Simulation summary

[MACE-MPA-0 (machine-learned potential)] hexagonal TaMoN2 [P-6m2]: formation energy from the elements = -0.70 eV/atom
[PBEsol] beta-NiZn [Pm-3m]: formation energy from the elements = -0.25 eV/atom
[PET-OMat-S (machine-learned potential)] rhombohedral Hg2Be5S6Te [R3m]: formation energy from the elements = -0.56 eV/atom
[r²SCAN+rVV10] Li2MgNb2O7 [I4/mmm]: formation energy from the elements = -2.65 eV/atom
[PBEsol] tetragonal NaZn4As3 [P4/mmm]: formation energy from the elements = -0.18 eV/atom
[WC] rhombohedral Li2TaNbO6 [R-3]: formation energy from the elements = -2.77 eV/atom
[r²SCAN] L12 PdFe3 [Pm-3m] (remark: doubtful: it includes the strain energy of another functional's geometry): formation energy from the elements = 0.02 eV/atom
[LDA] Mn2NiGaN [P4/mmm]: formation energy from the elements = -0.51 eV/atom
[PBEsol] rhombohedral ordered HgS0.5Se0.5 [R-3m]: formation energy from the elements = -0.08 eV/atom
[PET-OMat-S (machine-learned potential)] ScGaIn2N4 [P-42m]: formation energy from the elements = -0.48 eV/atom
[PET-OMat-S (machine-learned potential)] WAg [Cmmm] (remark: doubtful: it relaxed to a cell whose proportions differ from the given one's by over 8%): formation energy from the elements = 0.65 eV/atom
[LAK] tetragonal FeCo2Ni [P4/mmm] (remark: doubtful: it includes the strain energy of another functional's geometry): formation energy from the elements = -0.07 eV/atom
[PBEsol] rhombohedral In2GaAlO6 [R3]: formation energy from the elements = -2.07 eV/atom
[r²SCAN+rVV10] Al3Pt2 [P-3m1] (remark: doubtful: it includes the strain energy of another functional's geometry): formation energy from the elements = -1.07 eV/atom; vs measured: formation enthalpy = -475 kJ/mol, or -0.9846 eV/atom (quoted from the de Boer and Pretorius compilations)
[PBEsol] hexagonal Co2Pt2PbGe [P-6m2]: formation energy from the elements = 0.19 eV/atom
[optB88-vdW] orthorhombic Au2Cu2In3Sn [Pmm2] (remark: doubtful: it includes the strain energy of another functional's geometry): formation energy from the elements = -0.05 eV/atom
[PET-OMAD-S (machine-learned potential)] tetragonal WAlN [P4/nmm]: formation energy from the elements = -0.28 eV/atom
[r²SCAN] cubic ordered Hf0.25Zr0.75Se2 [P-43m]: formation energy from the elements = -1.28 eV/atom
[SCAN] monoclinic HfZr2SiO8 [C2/m] (remark: doubtful: it includes the strain energy of another functional's geometry): formation energy from the elements = -3.48 eV/atom
[MACE-MPA-0+D3(BJ) (machine-learned potential)] rhombohedral RbNaO8Br2 [R3m]: formation energy from the elements = -0.52 eV/atom
[PBE] InAlNSb [Cm]: formation energy from the elements = 0.30 eV/atom
[WC] orthorhombic ordered NiGe0.5Si0.5 [Pmc21] (remark: doubtful: it includes the strain energy of another functional's geometry): formation energy from the elements = -0.43 eV/atom
[r²SCAN] tetragonal Ca2HfZrO6 [P4/mmm]: formation energy from the elements = -3.44 eV/atom
[WC] tetragonal PdCo2Pt3Ni2 [P4mm] (remark: doubtful: it includes the strain energy of another functional's geometry): formation energy from the elements = -0.04 eV/atom
[r²SCAN] tetragonal ordered Sn0.2Ge0.8Se [I4/mmm] (remark: doubtful: it includes the strain energy of another functional's geometry): formation energy from the elements = -0.18 eV/atom
[PBEsol] tetragonal TiWRh3Co3 [P-4m2] (remark: doubtful: it includes the strain energy of another functional's geometry): formation energy from the elements = -0.33 eV/atom
[r²SCAN] Cs2TaNbO6 [Fm-3m]: formation energy from the elements = -2.58 eV/atom
[PBE] Zr2TiN3 [C2/m]: formation energy from the elements = -1.71 eV/atom
[PBEsol] tetragonal ScTiN2 [P4/mmm]: formation energy from the elements = -1.98 eV/atom
[PBEsol+D3] AlGa4PAs4 [Cm]: formation energy from the elements = -0.36 eV/atom
[WC] monoclinic Pt3NiSi4 [Pm] (remark: doubtful: it includes the strain energy of another functional's geometry): formation energy from the elements = -0.68 eV/atom
[PBEsol] Fe2CoNi [P4mm]: formation energy from the elements = 0.01 eV/atom